Calculations on orthorhombic YCrO₃ (Pnma, #62) (ε_biax = -0.5% in the (001) plane) with DFT-PBE (remark: not the ground state) yield a highest spin moment of any atom of 2.756 μB, a strain energy of 0.640 meV/atom and an average in-plane stress (σxx + σyy)/2 (tensile > 0) of -1.604 GPa. Experiment gives YCrO3 (Pnma) an ordered moment of 2.45 μB (for Cr, at 12 K, by neutron diffraction, on a powder).

With DFT-r2SCAN, we obtain for rhombohedral CsMnAs₃O₉ (R3, #146) a highest spin moment of any atom of 4.540 μB.

Calculations on orthorhombic EuRe₂AlC (Cmcm, #63) with PBE+U yield a highest spin moment of any atom of 6.640 μB.

With DFT-PBEsol, we obtain for MnZnS2 (Cm) (+1% biaxial strain in the (001) plane, other dimensions held) a highest spin moment of any atom of 4.603 μB.

Calculations on monoclinic SrMnTaO₅ (C2/c, #15) with DFT-r2SCAN yield a highest spin moment of any atom of 3.600 μB.

Calculations on CaMnSSe (R3m) with DFT (LDA) (remark: not the ground state) yield a highest spin moment of any atom of 4.245 μB.

With SCAN, we obtain for a nanosheet of Mn₂AsPS₆ (strained +3% along both in-plane axes) a highest spin moment of any atom of 4.080 μB.

With HSE03, we obtain for Co2PtO4 (Imma) (remark: not the ground state) a highest spin moment of any atom of 2.607 μB.